DFT results

Task: estimate the optB88-vdW result for Pb3SnC2Ge2 [Pmm2, No. 25] ((001) biaxial strain, ε = -1.6%).
Answer: computed band gap 0.00 eV

Q: What does optB86b-vdW give for AlInPAs [R3m, No. 160] (pressurized to 2 GPa)?
A: The computed band gap is 1.26 eV.

Task: estimate the optB86b-vdW result for the Y-Ni-Li-Al compound Y3NiLi2Al3 [P-62m, No. 189] (lattice fixed to that of Y3NiZn2Al3).
Answer: computed band gap 0.00 eV

Task: estimate the TM result for the Ti-Fe-Co-Au compound TiFeCo3Au [R3m, No. 160] (remark: doubtful).
Answer: computed band gap 0.00 eV

Task: estimate the HSE result for scheelite-type ScVO4 [I41/a] (+1.5% biaxial strain in the (001) plane).
Answer: computed band gap 3.94 eV
Measurements on unstrained ScVO4 (I41/amd) find an optical gap of 3.49 eV (77 K, lowest band of the luminescence excitation spectrum).

Task: estimate the HSE result for TiSi3C4 [Pmm2, No. 25].
Answer: computed band gap 2.13 eV

Task: estimate the DFT-LDA result for TiTaGaC (titanium tantalum gallium carbide) [P-3m1, No. 164] ((0001) biaxial strain, ε = -1.5%).
Answer: computed band gap 0.00 eV

Q: What does HISS give for CuHg2GaS4 [I-4]?
A: The computed band gap is 1.58 eV.

Q: What does M08-HX give for Zn2SbN3 [Cmc2_1, No. 36] (lattice fixed to that of Zn2PN3)?
A: The computed band gap is 5.56 eV.
Experiment gives Zn2SbN3 (alloy, P63mc) a band gap of 1.55 eV (film, 4.25 K, near-band-edge photoluminescence).

Q: What does mTASK give for Be2Cs2PAs [P-6m2, No. 187]?
A: The computed band gap is 1.56 eV.

Q: What does HSE give for CaMg3Se4 (calcium magnesium selenide) [Cm, No. 8] (ε_[010] = -1.2%, uniaxial)?
A: The computed band gap is 3.54 eV.

Task: estimate the HSE result for AlSc3AsS3 [Immm, No. 71].
Answer: computed band gap 0.00 eV

Task: estimate the HISS result for MoZn4 [Im-3m].
Answer: computed band gap 0.00 eV

Q: What does vdW-DF2 give for Ba4MgTe5 (barium magnesium telluride) [I4/mmm, No. 139]?
A: The computed band gap is 1.21 eV.

Task: estimate the DFT-LDA result for the Sr-La-Ag-Cu compound SrLaAgCu [F-43m, No. 216].
Answer: computed band gap 0.00 eV

Q: What does HSE give for CdSnS2 (cadmium tin sulfide) [C2/m, No. 12]?
A: The computed band gap is 0.35 eV.

Task: estimate the HSE result for the Co-Sn compound CoSn [P2_1/m, No. 11] (lattice fixed to that of AuSn).
Answer: computed band gap 0.00 eV
In the lab, unstrained CoSn (P6/mmm) shows a band gap of 0 eV (metallic, no gap).

Q: What does OFR2 give for AuSnSb (gold tin antimonide) [F-43m, No. 216]?
A: The computed band gap is 0.00 eV.

Task: estimate the HSE result for Hg3Mg2Se5 [R3m].
Answer: computed band gap 0.61 eV

Task: estimate the HSE result for Li4Cs2Br5Cl [I-42m, No. 121].
Answer: computed band gap 5.89 eV

Task: estimate the DD-RSH-CAM result for BaCa3Se4 [P4/mmm] (at 2 GPa).
Answer: computed band gap 3.37 eV

Q: What does HSE give for MoZrSe2Te2 [P3m1, No. 156]?
A: The computed band gap is 0.00 eV.

Task: estimate the HISS result for the Y-Zr-Zn compound YZrZn2 [Fm-3m, No. 225].
Answer: computed band gap 0.00 eV

Q: What does HISS give for KAsF4 [C2, No. 5]?
A: The computed band gap is 7.03 eV.